DFT results

* Tb5Fe2Zn2In2 [Pbam, no. 55]: PBE energy of formation -0.24 eV/atom
* Al2PSb [P-4m2, no. 115]: PBE energy of formation -0.32 eV/atom
* AlNbO4 [P21/c]: PBE (remark: doubtful: it includes the strain energy of another functional's geometry) energy of formation -2.55 eV/atom
* CdHg4S5 [I-4m2]: PBEsol energy of formation -0.29 eV/atom
* YCd2Si2 [P-3m1, no. 164]: r²SCAN (remark: doubtful: it includes the strain energy of another functional's geometry) energy of formation -0.22 eV/atom
* Zr2Co2BiSb [R3m, no. 160]: PET-OMat-S (machine-learned potential) energy of formation -0.59 eV/atom
* TaPtS4 [P2/m]: PBE+D3(BJ) energy of formation -0.68 eV/atom
* PbGe2C3 [P3m1, no. 156]: r²SCAN energy of formation 0.81 eV/atom
* HfCSe4 [C2/m, no. 12]: PBE (remark: doubtful: it includes the strain energy of another functional's geometry) energy of formation -0.07 eV/atom
* Mg2CdCaS4 [Cm, no. 8]: PBEsol energy of formation -1.31 eV/atom
* FeCoPd2 [F-43m]: r²SCAN energy of formation 0.02 eV/atom
* Au3Ga [Pm-3m, no. 221]: PBE energy of formation -0.05 eV/atom
* CdGa2Se4 [Aem2, no. 39]: PBE (remark: doubtful: it includes the strain energy of another functional's geometry) energy of formation -0.59 eV/atom
* Nb8CN7 [C2/m]: LDA (remark: doubtful: it includes the strain energy of another functional's geometry) energy of formation -1.44 eV/atom
* Pb3HfSn2O9 [Cmmm, no. 65]: MACE-MPA-0 (machine-learned potential) energy of formation -1.91 eV/atom
* CuPbO2, sheet: PBE energy of formation -0.71 eV/atom
* TaNb [Pm-3m, no. 221]: PBEsol (remark: doubtful: it includes the strain energy of another functional's geometry) energy of formation 0.01 eV/atom
* NbTi3Si4 [Pmmm, no. 47]: PBEsol energy of formation -0.57 eV/atom
* NbMoTe4 [P2_1/m, no. 11]: SevenNet-l3i5 (machine-learned potential) (remark: doubtful: it includes the strain energy of another functional's geometry) energy of formation -0.36 eV/atom
* SrNbO2S [P4/mmm, no. 123]: PBE (remark: doubtful: it includes the strain energy of another functional's geometry) energy of formation -2.25 eV/atom
* YNbO4 [Cmmm]: LAK (remark: doubtful: it includes the strain energy of another functional's geometry) energy of formation -3.29 eV/atom
* NbV2Ge2 [P4/mbm, no. 127]: PBE energy of formation -0.27 eV/atom
* YSbTe4 [P-6m2, no. 187]: PBE+D3(BJ) energy of formation -0.42 eV/atom
* HfTiO4 [P4/mmm]: PBE (remark: doubtful: it includes the strain energy of another functional's geometry) energy of formation -3.11 eV/atom; vs expt.: HfTiO4 (orthorhombic alpha-PbO2 type, disordered, Pbcn): formation enthalpy = -3.513 eV/atom (powder, 298 K, oxide-melt solution calorimetry with tabulated oxide enthalpies)
* SnSi3O8 [Cmmm]: SevenNet-0+D3(BJ) (machine-learned potential) energy of formation -2.42 eV/atom
* ScAl2F9 [P4/mmm, no. 123]: PET-MAD-S 1.6+D3(BJ) (machine-learned potential) energy of formation -3.94 eV/atom
* Ca3LaVO6 [C2/c, no. 15]: PBE+U energy of formation -3.15 eV/atom
* Ta2MoSi6 [C222, no. 21]: r²SCAN energy of formation -0.42 eV/atom
* Zr4Mo2BN [P-3m1, no. 164]: PBE energy of formation -0.31 eV/atom
* Pb2SSe [R-3m, no. 166]: PBE energy of formation -0.55 eV/atom
* Hf2ZrTiS8 [P-42m]: LDA energy of formation -1.43 eV/atom
* ReMo3Te8 [Imm2, no. 44]: PBE (remark: doubtful: it includes the strain energy of another functional's geometry) energy of formation -0.11 eV/atom